| Formula | Space group | Case | Functional | Remark | Result | experiment |
|---|---|---|---|---|---|---|
| CuAg | Pmma | - | optB88-vdW | - | volume 15 Å³ per atom | - |
| FeCoPt4Ni4 | P4mm | (110) face, 3.8 Å thick film | DFT (PBEsol) | - | density of states within about 0.2 eV of the Fermi level 1.323 states/eV per atom; largest spin moment on one atom 3.123 μB | - |
| RbMgBO3 | P2_13 | neutral oxygen vacancy (V_O), supercell of 24 atoms | DD-RSH-CAM | - | theoretical widest gap near the Fermi level 5.675 eV; theoretical gap between filled and empty levels 5.675 eV | - |
| Zn3As2O8 | P-1 | - | PBEsol+U | - | hole mass (harmonic mean over directions) 1.985 m_e; shear modulus (Hill average) 31.69 GPa; Young's modulus (Hill average) 83.53 GPa; highest zone-centre vibration of the computed cell 832.5 cm⁻¹; Poisson's ratio (Hill average) 0.318; longitudinal speed of sound in a polycrystal 4.892 km/s | - |
| ZnC | P-3m1 | neutral carbon vacancy (V_C), supercell of 36 atoms, under carbon-rich conditions | r2SCAN+rVV10 | doubtful | formation energy 6.5 eV | - |
| TmHg | Pm-3m | (110) face, 5.2 Å thick film | optPBE-vdW | - | magnetic moment 0.6 μB per atom | - |
| MgTa2S4 | Pnnm | - | DFT (PBEsol) | - | shear modulus (Hill average) 61.79 GPa; Young's modulus (Hill average) 153.0 GPa; Poisson's ratio (Hill average) 0.238; longitudinal speed of sound in a polycrystal 5.079 km/s; transverse speed of sound in a polycrystal 2.979 km/s; elastic Debye temperature 378.5 K | - |
| TiMn2O6 | P-31m | (10-10) surface, 12.4 Å film | DFT (PBEsol) | not the ground state | surface energy 1.9 J/m² | - |
| Cs4KCuO2Se | P4/mmm | neutral cesium on the potassium site (Cs_K), 36-atom supercell, referenced to the pure elements | r2SCAN meta-GGA | - | formation energy 0.0 eV | - |
| Co6Zn2CdSi3 | Cmmm | - | TM | - | volume 11 Å³ per atom | - |
| NbIr | P4/mmm | - | r2SCAN meta-GGA | - | lattice constant a 2.859 Å; lattice constant c 3.874 Å | a = 2.85, c = 3.861 Å (diffraction) |
| Co2AlSi2 | P-3m1 | zinc incorporated on the cobalt sublattice (Zn_Co), 1/12 substitution | MS-B86bl | - | density of states within about 0.4 eV of the Fermi level 0.240 states/eV per atom | - |
| MgCd5Te6 | P-4m2 | neutral cadmium interstitial (Cd_i), 24-atom supercell, referenced to the pure elements | WC | doubtful: it includes the strain energy of another functional's geometry | formation energy 1.3 eV | - |
| TiFe2Al | Fm-3m | (110) face, 4.1 Å thick film | r2SCAN meta-GGA | doubtful | density of states within about 0.2 eV of the Fermi level 0.680 states/eV per atom; spin polarisation near the Fermi level -61.77 %; largest spin moment on one atom 2.400 μB | - |
| LiGaPb2O6 | P-31m | In substituting for Pb, 1 in 6 | r2SCAN meta-GGA | - | theoretical gap between filled and empty levels 0.000 eV | - |
| Ga4TeSeS2 | Pm | sheet, 1 layer | rVV10 | doubtful | ionization energy 5.5 eV | - |
| MgAl2GeN4 | Pm | S substituting for N (next to 1 Al, 1 Ge and 2 Mg), 1 in 16 | r2SCAN meta-GGA | - | lattice constant a 5.162 Å; lattice constant b 3.188 Å; lattice constant c 5.604 Å; mean distance from the doped site to its 4 nearest neighbours 2.283 Å; change in volume per atom 4.225 % | - |
| TaNb5P6 | C2 | silicon incorporated on the phosphorus sublattice (Si_P) (site 1 of 4), 1/18 substitution | r2SCAN meta-GGA | - | lattice constant a 4.727 Å; lattice constant b 11.45 Å; lattice constant c 7.465 Å; mean distance from the doped site to its 6 nearest neighbours 2.573 Å; change in volume per atom 0.339 % | - |
| PdNi2Au3Sn6 | P-3m1 | (10-10) face, 7.1 Å thick film | r2SCAN meta-GGA | - | mean distance to the nearest neighbour 2.617 Å; distance between the film's outermost nuclei 5.649 Å; shortest distance between two atoms 2.569 Å | - |
| HfSe3 (hafnium triselenide) | P2_1/m | indium incorporated on the selenium sublattice (In_Se) (site 2 of 3), 1/24 substitution | HSE06+D3(BJ) | - | theoretical gap between filled and empty levels 0.000 eV | - |
| Ba2Ag4InSn3 | P-4m2 | neutral silver vacancy (V_Ag) (site 2 of 3), 30-atom supercell, referenced to the pure elements | r2SCAN meta-GGA | - | formation energy 0.9 eV | - |
| Mg4RhNi | P4/mmm | (110) face, 8.8 Å thick film | TM | - | work function 4.1 eV | - |
| YPd2Sn | P63/mmc | neutral Pd interstitial, 32-atom cell | HSEsol | - | density of states within about 0.4 eV of the Fermi level 0.384 states/eV per atom | - |
| PbSi5Ge6 | P3m1 | As substituting for Ge (site 2 of 6), 1 in 18 | r2SCAN meta-GGA | - | substitution energy -0.1 eV | - |